Calculated properties

- Ti3Te4 [R-3m, No. 166]: r²SCAN+rVV10 largest local moment 1.05 Bohr magnetons, μ_0M_s 0.00 T, magnitude of the spin polarisation of the Fermi-level density of states 0.0 %, magnetic energy difference ΔE = E_other − E_FM (lowest-energy other order) -1 meV per magnetic atom
- spinel cadmium chromium sulfide: r2SCAN largest local moment 2.81 Bohr magnetons, μ_0M_s 0.51 T, magnetic energy difference ΔE = E_other − E_FM (lowest-energy other order) 13 meV per magnetic atom; vs measured: ordered moment 3 μB (normal cubic spinel, single crystal, for Cr, 2 K, SQUID magnetometry), saturation moment per atom 0.793 μB (spinel, single crystal, 4.2 K, vapor transport grown)
- Ca6Co9Ni4Sb [I4/mcm, No. 140]: r2SCAN largest local moment 1.95 Bohr magnetons, μ_0M_s 0.56 T, magnitude of the spin polarisation of the Fermi-level density of states 57 %, magnetic energy difference ΔE = E_other − E_FM (lowest-energy other order) 11 meV per magnetic atom
- Zn2FeO3 [Cmc2_1, No. 36]: r²SCAN+U largest local moment 3.31 Bohr magnetons, μ_0M_s 0.00 T, magnetic energy difference ΔE = E_other − E_FM (lowest-energy other order) -23 meV per magnetic atom
- LaCoNi4H6 [P3m1]: r2SCAN largest local moment 1.42 Bohr magnetons, μ_0M_s 0.00 T, magnitude of the spin polarisation of the Fermi-level density of states 0.0 %
- FeNF3 [P4/mmm, No. 123]: r²SCAN+U largest local moment 4.07 Bohr magnetons, μ_0M_s 0.00 T, magnetic energy difference ΔE = E_other − E_FM (lowest-energy other order) -153 meV per magnetic atom
- La3Cr2N6 [I4/mmm, No. 139]: r2SCAN largest local moment 1.23 Bohr magnetons, μ_0M_s 0.00 T, magnitude of the spin polarisation of the Fermi-level density of states 0.0 %, magnetic energy difference ΔE = E_other − E_FM (lowest-energy other order) -7 meV per magnetic atom
- BaCaFe2O5 [P4/mmm, No. 123]: r2SCAN largest local moment 3.58 Bohr magnetons, μ_0M_s 0.00 T, magnetic energy difference ΔE = E_other − E_FM (lowest-energy other order) -367 meV per magnetic atom